intermetallic Co$_{4}$AgFe (Pmm2)
functional: PBEsol
G$_{VRH}$: 77.06 GPa
Young's modulus E in the Hill approximation: 203.8 GPa
isotropic Poisson ratio (VRH): 0.322
speed of sound (longitudinal, polycrystalline): 5.576 km/s
polycrystalline transverse sound velocity: 2.856 km/s
elastic Debye temperature θ$_{D}$: 419.5 K

Y$_{2}$CS (R$\bar{3}$m)
functional: optB88-vdW
D(E) averaged from about 0.2 eV below to about 0.2 eV above E$_{F}$: 0.063 states/eV per atom

indium fluoride (InF$_{3}$) (Pm$\bar{3}$m)
functional: PET-OMAD-S (machine-learned potential)
atomic volume: 17.8 Å³ per atom
experiment: InF3 (R-3c): volume = 15.19 Å³/atom (diffraction)

titanium cobalt silicide Ti$_{2}$Co$_{3}$Si (P6$_{3}$/mmc)
functional: MACE-MPA-0 (machine-learned potential)
E$_{form}$: -0.61 eV atom⁻¹

Al$_{2}$Ga$_{2}$N$_{2}$PAs (Pm)
functional: LDA
remark: doubtful: it includes the strain energy of another functional's geometry
relative energy vs. Cm ordering: -1.268 meV atom⁻¹

LiCuPb2Cl6 (R3)
functional: MS1
calculated E$_{gap}$: 2.52 eV

Fr3CuAg2Bi2 (P-1), P-1 order with 33% unlike pairs
functional: PBEsol
speed of sound (longitudinal, polycrystalline): 1.798 km/s
polycrystalline transverse sound velocity: 0.875 km/s
elastic Debye temperature θ$_{D}$: 87.48 K

indium gallium aluminum arsenide InGa$_{4}$AlAs$_{6}$ (Pmm2), on the lattice of InGa4AlP6
functional: PBEsol
median optical excitation energy: 4.269 eV

Ta2FeCo2 (Immm)
functional: SevenNet-l3i5 (machine-learned potential)
K$_{0}$: 203 GPa

HgBe$_{2}$Zn$_{2}$STe$_{4}$ (P1)
functional: B1WC
calculated smallest valence-to-conduction band gap at the same k-point: 2.386 eV

calcium nickel antimonide CaNi$_{2}$Sb$_{2}$ (P4/nmm)
functional: r2SCAN
E$_{form}$: -0.55 eV atom⁻¹

scandium antimonide (ScSb) (P6$_{3}$/mmc), started as NiAs type
functional: HISS
polycrystalline transverse sound velocity: 2.944 km/s
elastic Debye temperature θ$_{D}$: 328.7 K